## ScSb$_3$Te$_6$ (C2/m)
HSE06+D3 results
heat of formation: -0.43 eV per atom

## MgCu$_2$GeTe$_4$ (I$\bar{4}$2m)
Boltzmann equation in r²SCAN+rVV10 results
lattice thermal conductivity anisotropy ratio κ$_{max}$/κ$_{min}$ at 300 K (BTE, r2SCAN): 1.28
lowest principal lattice thermal conductivity at 300 K from the phonon Boltzmann equation with r2SCAN force constants: 5.22 W/m·K
average frequency-normalised phonon broadening at 300 K from r2SCAN including dispersion interactions: 1.3 %
BTE-calculated mean phonon thermal conductivity κ$_{ph}$ at 300 K using the r²SCAN functional: 6.19 W/m·K

## Al$_3$Fe$_2$Si(111) surface (Fd$\bar{3}$m)
r2SCAN results
surface formation energy: 1.64 J/m²

## HoKS$_2$ (R$\bar{3}$m), carriers: electrons
PBEsol, with the gap widened to HSE06's results
remark: 4f levels left out
ion-clamped dielectric constant (E$_g$ increased to the HSE06 value): 4.5
static dielectric constant ε$_0$ with a scissor correction to the HSE06 gap: 13.0

## TiRaS$_3$(10$\bar{1}$1) surface (P6$_3$/mmc)
r²SCAN+rVV10 results
surface formation energy: 0.61 J/m²

## Th$_4$Ga$_3$Pd$_{11}$La$_2$O$_{10}$ (Cmce)
r2SCAN results
shear modulus G: 47 GPa
modulus of elasticity: 128 GPa

## dialuminum monoxide(100) surface (Fmmm)
r²SCAN+rVV10 results
remark: perhaps lowered by a distortion
surface formation energy: 0.60 J/m²

## WScMgLiN$_4$ (Pc)
DD-r²SCANH with spin-orbit coupling results
calculated energy band gap: 3.63 eV

## La$_4$CaO$_6$ (C2/m)
r2SCAN results
heat of formation: -3.26 eV per atom

## CeNI (P4/nmm)
r²SCAN+rVV10 results
mass density: 6.36 g/cm3
E$_{compound}$ − E$_{competing}$ phases: -144 meV per atom
cohesive energy: 5.33 eV per atom

## ZrO2 (Pbca)
HSE06 results
calculated smallest valence-to-conduction band separation at the same k-point: 5.44 eV
measured: ZrO2 (monoclinic, P21/c): smallest direct gap 5.3 eV (electron energy loss spectroscopy)

## Nb$_2$Mg$_4$O$_9$ (P$\bar{3}$c1)
r2SCAN results
heat of formation: -3.00 eV per atom
measured: formation enthalpy -4424 kJ/mol (powder, DSC heat of reaction of MgO with Nb2O5)

## BeRh$_4$Si$_2$ (Pnma)
r2SCAN results
mean atomic volume: 12.3 A^3/atom

## orthorhombic palladium monosilicide, spin-orbit: if heavy
linear response in r²SCAN results
EPC constant λ: 0.36

## MgGd$_2$SiO$_6$ (P2$_1$/c)
r2SCAN results
bulk modulus K: 183 GPa

## BiMg$_{23}$Sr$_6$ (Fm$\bar{3}$m)
a learned potential, at 300 K with vibrations, on a structure that the potential relaxed and DFT didn't results
MLIP atomic volume at 300 K with phonon contributions: 28.68 A^3/atom

## MgHgAs8 (P21), temperature: 600, bands: hse06, carriers: electrons, doping: 19
strained cells' levels (r²SCAN, without spin-orbit coupling) results
electron deformation potential: 1.1 eV

## YI$_2$ (R3m)
r2SCAN results
largest atom-resolved magnetic moment: 0.38 μ_B
saturation magnetization: 0.00 T
energy of the lowest non-ferromagnetic order relative to the ferromagnetic state: -4.7 meV per magnetic atom

## BaWO4 (P21/c)
r²SCAN+U results
bulk modulus K: 65 GPa
measured: BaWO4 (scheelite, I41/a): bulk modulus 57 GPa (powder x-ray diffraction under pressure)

## Cs2Pb2O3 (I213), temperature: 300
Boltzmann equation in PET-MAD, on a structure that the potential relaxed and DFT didn't results
off-diagonal share of the lattice thermal conductivity at 300 K in an MLIP-based BTE calculation: 18.55 %
four-phonon scattering fraction for heat-carrying phonons at 300 K (BTE, MLIP): 8.4 %
phonon mean free path at 50% cumulative lattice thermal conductivity at 300 K (BTE, machine-learning potential): 24.5 nm
κ$_L$ along a at 300 K (MLIP, BTE): 0.94 W/m·K
b-axis lattice thermal conductivity at 300 K (machine-learned interatomic potential, phonon BTE): 0.94 W/m·K
c-axis lattice thermal conductivity at 300 K from the Boltzmann transport equation with a machine-learned potential: 0.94 W/m·K

## delafossite copper aluminum dioxide (R$\bar{3}$m), temperature: 300
r2SCAN results
κ$_L$ along the highest-κ direction at 300 K (r2SCAN, BTE): 74.93 W/m·K
direction-averaged phonon thermal conductivity of the isotopically pure crystal at 300 K from the Boltzmann transport equation with r2SCAN: 63.40 W/m·K
four-phonon contribution to the total scattering rate of heat-carrying phonons at 300 K (BTE, r2SCAN): 9.5 %
phonon mean-free-path at a normalised accumulated thermal conductivity of 0.5 at 300 K (Peierls–Boltzmann equation, r²SCAN): 82.8 nm
κ$_L$ along c at 300 K (r2SCAN-BTE): 74.93 W/m·K
measured: thermal conductivity 3.5 W/(m K) (delafossite, 298 K, bulk material)

## SnMg$_4$As$_2$Se$_3$ (I$\bar{4}$m2)
r2SCAN results
bulk modulus K: 51 GPa

## CoPtSi (Pnma), (001) surface
r2SCAN results
surface formation energy: 1.85 J/m²

## sillimanite (Al$_2$SiO$_5$)
r2SCAN results
net spin moment: 0.00 Bohr magnetons per atom